Simulation summary

Ti3NiGa2 (P-6m2) by DFT-r2SCAN => ΔE_f -0.4 eV atom⁻¹
GeReTa (Ima2, No. 46) by DFT-r2SCAN => ΔE_f -0.2 eV atom⁻¹
Pr2NiFeO6 (P21/c) by r2SCAN+U => ΔE_f -2.6 eV atom⁻¹
Cu3PS4 (Pmn21) by DFT-PBE => ΔE_f -0.3 eV atom⁻¹
YNiSi2 (Cmcm) by DFT-PBE => ΔE_f -0.8 eV atom⁻¹
zirconium trisulfide (P21/m, No. 11) by r2SCAN+rVV10 => ΔE_f -1.4 eV atom⁻¹; vs expt.: formation enthalpy -619.8 kJ/mol (powder, assessed value from Chemical Thermodynamics of Zirconium)
BFeSi2W4 (I4/mcm, No. 140) by DFT-r2SCAN => ΔE_f -0.2 eV atom⁻¹
B2MnNaO5 (P1, No. 1) by r2SCAN+U => ΔE_f -2.4 eV atom⁻¹
Ba2CdLi (Fm-3m, No. 225) by DFT-r2SCAN => ΔE_f -0.2 eV atom⁻¹
SiH3F3·H2O (P21, No. 4) by DFT-r2SCAN => ΔE_f -1.5 eV atom⁻¹
Cs3TaTe4 (P-421c) by DFT-r2SCAN => ΔE_f -1.0 eV atom⁻¹
potassium hexafluorotantalate (R-3, No. 148) by PBE0 => ΔE_f -3.4 eV atom⁻¹
Be5C3FSc (R3m, No. 160) by DFT-PBEsol => ΔE_f -0.8 eV atom⁻¹
Ca2CoO4 (I4/mmm, No. 139) by DFT-r2SCAN => ΔE_f -2.3 eV atom⁻¹
F2KNO (Pnma, No. 62) by DFT-r2SCAN => ΔE_f -1.5 eV atom⁻¹
Al2CoMg (Cmcm, No. 63) by DFT-PBE => ΔE_f -0.3 eV atom⁻¹